How well do first-principles methods describe Sb3Br2F16 (C2/c)?

### Volume
| source | value | notes |
|---|---|---|
| expt. | 17.82 Å³/atom | diffraction |
| r2SCAN+rVV10 | 15.99 Å³/atom | calculated |